First-principles data

HSE06@PBE run on Sr3AlAs3 in Cmce, no. 64 finished: calculated widest gap near the Fermi level = 1.655 eV, calculated gap between filled and empty levels = 1.655 eV
GFN1-xTB (tight binding) run on W3MoS8 in Pmm2, no. 25 (remark: doubtful: it relaxed to a cell whose proportions differ from the given one's by over 8%) finished: calculated widest gap near the Fermi level = 1.424 eV, calculated gap between filled and empty levels = 1.424 eV; vs experiment: Mo0.25W0.75S2 (alloy, P63/mmc): band gap = 2.27 eV (1 layer, 300 K, scanning tunnelling spectroscopy)
HSE06@PBE run on HfSiC2 in R3m, no. 160, lanthanum substitutional on hafnium (La_{Hf}), 1 out of 7 finished: calculated widest gap near the Fermi level = 1.196 eV, calculated gap between filled and empty levels = 1.196 eV, net spin moment of the cell = 1 μB, largest spin moment on one atom = 0.215 μB
HSE06 hybrid DFT run on ScInYN3 in P-3m1, no. 164 finished: calculated widest gap near the Fermi level = 1.609 eV, calculated gap between filled and empty levels = 1.609 eV
HSE03 run on ZrTiS4 in P-3m1 finished: calculated widest gap near the Fermi level = 0.825 eV, calculated gap between filled and empty levels = 0.825 eV
DFT-LDA run on Ga4As3P in P-43m, neutral Cu interstitial, 32-atom cell finished: calculated widest gap near the Fermi level = 0.223 eV, calculated gap between filled and empty levels = 0.000 eV; vs experiment: Ga4As3P (alloy, F-43m): band gap = 1.72 eV (film, photoluminescence)
r2SCAN meta-GGA run on Cd2Zn3S3Te2 in R3m, no. 160, neutral missing tellurium atom (V_{Te}) (site 2 of 2), 30-atom simulation cell finished: calculated widest gap near the Fermi level = 1.166 eV, calculated gap between filled and empty levels = 1.166 eV
HSE06+D3(BJ)-ATM run on beta-YPS in C2/m, no. 12, neutral native oxygen interstitial (O_{i}), 33-atom simulation cell finished: calculated widest gap near the Fermi level = 6.493 eV, calculated gap between filled and empty levels = 6.493 eV
HSE06@PBE run on Mg2Zn3O5 in R3m, no. 160 finished: calculated widest gap near the Fermi level = 2.907 eV, calculated gap between filled and empty levels = 2.907 eV; vs experiment: Zn0.6Mg0.4O (alloy, wurtzite, P63mc): optical gap = 4.35 eV (film, 298 K, approximate, excitonic absorption edge, barrier layers, optical transmittance)
HSE06@PBE run on CdH2O2 in P-3m1, neutral O vacancy, 30-atom cell finished: calculated widest gap near the Fermi level = 3.896 eV, calculated gap between filled and empty levels = 3.896 eV; vs experiment: CdH2O2 (P-3m1): band gap = 4.45 eV (nanostructure, 40 nm, optical absorption)
HSE06@PBE run on Ga2SeS in P6_3mc, no. 186, -1.5% biaxial strain in the (0001) plane finished: calculated widest gap near the Fermi level = 2.088 eV, calculated gap between filled and empty levels = 2.088 eV
DFT (PBE) run on GaAl4As4Sb in Cm, no. 8, germanium substitutional on arsenic (Ge_{As}) (site 4 of 4), 1 out of 12 finished: calculated widest gap near the Fermi level = 0.282 eV, calculated gap between filled and empty levels = 0.000 eV
r2SCAN meta-GGA run on TiSiC2 in R3m, no. 160, phosphorus substitutional on carbon (P_{C}) (next to 3 Si and 1 Ti), 3.85% P-doped finished: calculated widest gap near the Fermi level = 1.494 eV, calculated gap between filled and empty levels = 0.000 eV
HSE06 hybrid DFT run on Ge3As4 in P31c, no. 159 finished: calculated widest gap near the Fermi level = 0.232 eV, calculated gap between filled and empty levels = 0.232 eV
optB88-vdW run on W2SSe3 in P3m1, no. 156 finished: calculated widest gap near the Fermi level = 0.801 eV, calculated gap between filled and empty levels = 0.801 eV
DFT (PBE) run on Ga3Te2Se in C2/m, no. 12 finished: calculated widest gap near the Fermi level = 0.948 eV, calculated gap between filled and empty levels = 0.948 eV; vs experiment: Ga3Te2Se (alloy, C2/m): band gap = 1.78 eV (nanostructure, room-temperature photoluminescence)